DFT results

- monoclinic S2As2O9 (P21/c, #14), under 0.5 GPa pressure: r2SCAN+D3(BJ)+SOC (remark: doubtful) electron effective mass 1.60 mₑ
- La6SiC2I6 (C2/m): r2SCAN+D3(BJ) (remark: doubtful) electron effective mass 0.69 mₑ
- monoclinic In2Ga2SSe3 (Pm, #6), (001) plane strained biaxially by -1.2%: HSE06+D3 electron effective mass 0.20 mₑ
- triclinic C8H10N2O6 (P1, #1): r2SCAN+D3(BJ) electron effective mass 4.94 mₑ
- rhombohedral InGaZnO4 (R3m, #160): mBJ electron effective mass 0.33 mₑ; vs measured: InGaZnO4 (R-3m): electron mass 0.2 m_e (Seebeck coefficient against carrier density)
- LaMnSbO6 (P312): rVV10+U electron effective mass 1.56 mₑ
- orthorhombic Pb4Sn3S7 (Imm2, #44): HSE12 (remark: doubtful) electron effective mass 0.13 mₑ
- triclinic CsRbLi2SnO4 (P-1, #2): GGA-PBEsol electron effective mass 0.43 mₑ
- tetragonal Cs2MnBr4 (I4/mmm, #139): GGA-PBEsol (remark: not the ground state; doubtful) electron effective mass 1.14 mₑ
- SnGeO3 (Cmcm): r2SCAN meta-GGA electron effective mass 0.40 mₑ
- triclinic C14H22CuN4 (P-1, #2), under 1 GPa pressure: r2SCAN+D3(BJ)-ATM (remark: doubtful) electron effective mass 4.39 mₑ
- CaPdCl6 (R-3m): r2SCAN+D3(BJ) (remark: doubtful) electron effective mass 0.34 mₑ
- trigonal B2Al4As5P (P3m1, #156): WC (remark: doubtful: the gap is so narrow that the bands may be inverted) electron effective mass 0.11 mₑ
- KMg4As3 (R-3m): MS2 (remark: doubtful) electron effective mass 0.17 mₑ
- ilmenite-type ZnTiO3, uniaxial strain ε = -0.5% along [0001]: HSE06 hybrid DFT electron effective mass 2.79 mₑ
- monoclinic C4H5ClN2O4 (P21/c, #14): r2SCAN+rVV10 (remark: doubtful) electron effective mass 6.59 mₑ
- orthorhombic Sn2GeSi5 (Cmm2, #35): r2SCAN meta-GGA electron effective mass 0.32 mₑ
- Cs4Ca2Cl4IBr3 (Amm2), +1% uniaxial strain along [010]: GGA-PBEsol electron effective mass 0.36 mₑ
- triclinic C20H17ClN2O4 (P1, #1): rVV10 (remark: doubtful) electron effective mass 5.38 mₑ
- trigonal InGa3Al4N8 (P3m1, #156), +2.25% [0001] uniaxial strain, lateral dimensions fixed: r2SCAN meta-GGA electron effective mass 0.31 mₑ
- LiTlO (P63mc): r2SCAN+D3(BJ) electron effective mass 0.28 mₑ
- post-aragonite CaCO3, under 6 GPa pressure: r2SCAN meta-GGA (remark: doubtful) electron effective mass 1.81 mₑ
- orthorhombic Tl2MnFCl3 (Immm, #71): r2SCAN meta-GGA (remark: not the ground state) electron effective mass 0.43 mₑ
- HgBe4S3Se2 (Imm2): GGA-PBEsol electron effective mass 0.33 mₑ
- trigonal Mo2S2SeTe (P3m1, #156), (0001) plane strained biaxially by -3%, remaining dimensions unchanged: r2SCAN+rVV10 electron effective mass 0.50 mₑ
- rhombohedral Ga4Al3As7 (R3, #146), under 6 GPa pressure: DFT-LDA (remark: doubtful: the result may owe much to the strain of another method's geometry) electron effective mass 0.33 mₑ
- 4H-SiC (P63mc), +1.2% shear strain between [1-100] and [0001]: DFT-LDA (remark: doubtful) electron effective mass 0.35 mₑ; vs measured: unstrained SiC (4H, P63mc): electron mass 0.36 m_e (300 K)
- SrTa2Sb2O11 (Cm): r2SCAN meta-GGA electron effective mass 0.52 mₑ
- orthorhombic InAl5NAs5 (Pmm2, #25): r2SCAN meta-GGA electron effective mass 0.20 mₑ
- rhombohedral NaLaIn2I6 (R3, #146): GGA-PBEsol (remark: doubtful) electron effective mass 3.94 mₑ
- M-Nb2O5 (I4/mmm, #139), +2% [110] uniaxial strain, lateral dimensions fixed: GGA-PBEsol electron effective mass 0.54 mₑ; vs measured: unstrained Nb2O5 (phase not stated): electron mass 3 m_e (density-of-states)
- trigonal BaBiPO6 (P312, #149): PBEsol+D3(BJ) electron effective mass 0.47 mₑ